Calculated properties

Calculations on Li2AlMoO4 in P2/c with HSE06 yield a band gap by HSE06 of 2.10 eV.
Calculations on CrCu2O4 in I4_1/amd with HSE06 yield a band gap by HSE06 of 1.56 eV.
With HSE06, we obtain for As2Ge3Sb2Te3 in P1 a band gap by HSE06 of 0.21 eV.
With HSE06, we obtain for alpha-MnTe in P63/mmc a band gap by HSE06 of 1.32 eV. In experiments on it, the optical gap is 1.35 eV (hexagonal, 80 K, optical absorption).
With HSE06, we obtain for Cl6CrPd in C2 a band gap by HSE06 of 1.67 eV.
With HSE06, we obtain for EuO6SrZr2 in R32 a band gap by HSE06 of 1.92 eV.
Calculations on rhombohedral lanthanum manganite with HSE06 yield a band gap by HSE06 of 0.18 eV. As measured, LaMnO3 (orthorhombic perovskite, Pnma) has a band gap of 1.3 eV.
With HSE06, we obtain for Fe4Na3O8 in P1 a band gap by HSE06 of 1.62 eV.
With HSE06, we obtain for Cr2LiO4 in Pmc2_1 a band gap by HSE06 of 0.81 eV.
With HSE06, we obtain for NiF3 (nickel trifluoride) in P312 a band gap by HSE06 of 2.62 eV.
Calculations on alpha-manganese sulfate with HSE06 yield a band gap by HSE06 of 5.97 eV.
With HSE06, we obtain for Br2Cu3O4Ra2 in I4/mmm a band gap by HSE06 of 1.79 eV.
Calculations on AuCs2NiO4 in P-1 with HSE06 yield a band gap by HSE06 of 2.76 eV.
With HSE06, we obtain for AgF6Li2 in P4_2/mnm a band gap by HSE06 of 2.11 eV.
Calculations on Be2MnO3 in Cmc2_1 with HSE06 yield a band gap by HSE06 of 4.38 eV.
Calculations on CoMn2TaO6 in P1 with HSE06 yield a band gap by HSE06 of 1.32 eV.
Calculations on monoclinic bismuth manganite in C2/c with HSE06 yield a band gap by HSE06 of 1.64 eV. In the lab, it shows a band gap of 0.9 eV (monoclinic distorted perovskite, powder, soft X-ray emission and absorption).
With HSE06, we obtain for Mg3Fe2O4(OH)4 in P-3m1 a band gap by HSE06 of 1.37 eV.
Calculations on BEu2IN2 in R-3m with HSE06 yield a band gap by HSE06 of 1.78 eV.
Calculations on CoF6K2Pd in P4/mmm with HSE06 yield a band gap by HSE06 of 3.54 eV.
Calculations on Ge3VO8 in Cmmm with HSE06 yield a band gap by HSE06 of 3.15 eV.
With HSE06, we obtain for Mn3CrO6 in Ia-3 a band gap by HSE06 of 2.07 eV.
With HSE06, we obtain for K3FeO4 (potassium ferrate(V)) in Pnma a band gap by HSE06 of 1.81 eV.
Calculations on F7MnOs in P3m1 with HSE06 yield a band gap by HSE06 of 1.92 eV.
Calculations on zinc-blende InP in F-43m with HSE06 yield a band gap by HSE06 of 1.35 eV. In the lab, it shows a band gap of 1.34 eV (zincblende, 298 K, direct).
With HSE06, we obtain for Cr2MnO6 in P4_2/mnm a band gap by HSE06 of 0.72 eV.
Calculations on EuCN2 in R-3m with HSE06 yield a band gap by HSE06 of 1.81 eV.
Calculations on Rb2Sr2Ir2O9 in P-3m1 with HSE06 yield a band gap by HSE06 of 1.82 eV.
Calculations on hexagonal β-copper(I) thiocyanate with HSE06 yield a band gap by HSE06 of 3.20 eV. In the lab, it shows a band gap of 3.6 eV.
Calculations on Li5V3O8 in C2 with HSE06 yield a band gap by HSE06 of 1.88 eV.
Calculations on HgIn2Se4 (mercury indium selenide) in I-4 with HSE06 yield a band gap by HSE06 of 1.45 eV. Measurements on HgIn2Se4 (I-4) find a band gap of 1.45 eV.
With HSE06, we obtain for CuLa2O6Ru in P2_1/c a band gap by HSE06 of 1.31 eV.